First-principles data

HSE06 run on SrTiF6 (P42/mcm) finished: calculated min. direct gap = 6.91 eV
HSE06 run on TlAg₃Al₄O₁₂ (Im-3) finished: calculated min. direct gap = 2.45 eV
HSE06 run on WMoO₆ (P-43m) finished: calculated min. direct gap = 2.64 eV, D_calc = 5.61 g cm⁻³, E_hull (compound itself excluded from the hull) = 12 meV/atom
HSE06 run on In₃AlO₆ (Pnma) finished: calculated min. direct gap = 3.01 eV, calculated energy gap including spin-orbit interaction = 2.91 eV
HSE06 run on GaAl₃P₄ (P6₃mc) finished: calculated min. direct gap = 2.21 eV, calculated energy gap including spin-orbit interaction = 2.18 eV, D_calc = 2.78 g cm⁻³, E_hull (compound itself excluded from the hull) = 8 meV/atom
HSE06 run on InAlF₆ (R-3) finished: calculated min. direct gap = 7.79 eV
r2SCAN+U run on AuCrO₂ (R-3m) finished: calculated min. direct gap = 2.11 eV
HSE06 run on Ag2BeSiS4 (I-4) finished: calculated min. direct gap = 3.52 eV
HSE06 run on Hf5Ir2Cu3AlSn4 (C2) finished: calculated min. direct gap = 0.70 eV, calculated energy gap including spin-orbit interaction = 0.44 eV
HSE06 run on BaSiO3 (P212121) finished: calculated min. direct gap = 6.50 eV, calculated energy gap including spin-orbit interaction = 6.37 eV
HSE06 run on HfZrO₄ (I-4m2) finished: calculated min. direct gap = 5.94 eV
HSE06 run on Sr₂BiFeSb₂O₁₂ (P312) finished: calculated min. direct gap = 2.69 eV
HSE06 run on K₂MgSnO₄ (Pca2₁) finished: calculated min. direct gap = 4.42 eV, D_calc = 3.46 g cm⁻³, E_hull (compound itself excluded from the hull) = 32 meV/atom
HSE06 run on Ca₂₀Si₈O₃₃(CO₃)₃ (P1) finished: calculated min. direct gap = 4.99 eV
HSE06 run on LiSr₄BiTe₃ (Pbcm) finished: calculated min. direct gap = 1.81 eV, calculated energy gap including spin-orbit interaction = 1.38 eV
HSE06 run on SiC (Pnnm) finished: calculated min. direct gap = 3.76 eV [experiment: SiC (cubic, F-43m): smallest direct gap = 6.0 eV (300 K)]
r2SCANh run on KBa₃CuTe₄ (R3m) finished: calculated min. direct gap = 1.76 eV, calculated energy gap including spin-orbit interaction = 1.57 eV, D_calc = 4.80 g cm⁻³, E_hull (compound itself excluded from the hull) = 52 meV/atom
HSE06 run on Mg₃In₂Sn₃As₈ (P-42m) finished: calculated min. direct gap = 0.40 eV
HSE06 run on CaYCuAs₂ (P6₃mc) finished: calculated min. direct gap = 1.45 eV, calculated energy gap including spin-orbit interaction = 0.19 eV
HSE06 run on SrMgS₂ (R-3m) finished: calculated min. direct gap = 4.19 eV, calculated energy gap including spin-orbit interaction = 3.56 eV
HSE06 run on Cd₂B₂O₅ (P-1) finished: calculated min. direct gap = 4.38 eV
HSE06 run on Sr₃Mg₄ON₄ (C2/m) finished: calculated min. direct gap = 2.95 eV
HSE06 run on Rb₂Ca₃Si₄Te₄O₂₄ (R-3) finished: calculated min. direct gap = 5.50 eV
r2SCAN+U run on Co₂P₂O₇ (P2₁/c) finished: calculated min. direct gap = 3.77 eV
HSE06+D3 run on NaMg₂BiTe (Pnma) finished: calculated min. direct gap = 1.40 eV, D_calc = 4.82 g cm⁻³
HSE06 run on TiO₂ (I4/m) finished: calculated min. direct gap = 3.98 eV [experiment: TiO2 (anatase, I41/amd): smallest direct gap = 3.5 eV]
r2SCANh run on GeAs (C2/m) finished: calculated min. direct gap = 1.55 eV, calculated energy gap including spin-orbit interaction = 1.54 eV, D_calc = 4.84 g cm⁻³, E_hull (compound itself excluded from the hull) = 14 meV/atom [experiment: GeAs (monoclinic layered, C2/m): band gap = 0.8 eV (single crystal, 77 K, scanning tunnelling spectroscopy); GeAs (tetragonal high-pressure phase (distorted NaCl), quenched, I4mm): density = 6.1 g/cm³ (X-ray density)]
HSE06 run on Li2ZnF4 (Cmmm) finished: calculated min. direct gap = 7.73 eV
HSE06 run on K₂VTe₃O₁₂ (R-3m) finished: calculated min. direct gap = 2.60 eV
r²SCAN run on Hf3Zr5O15 (P1) finished: calculated min. direct gap = 1.22 eV
HSE06 run on WO3 (P-421m) finished: calculated min. direct gap = 3.20 eV [experiment: WO3 (P21/c): smallest direct gap = 3.5 eV (direct optical gap, photoelectrochemical)]
HSE06 run on K₇LiPb₈O₁₂ (R3) finished: calculated min. direct gap = 2.48 eV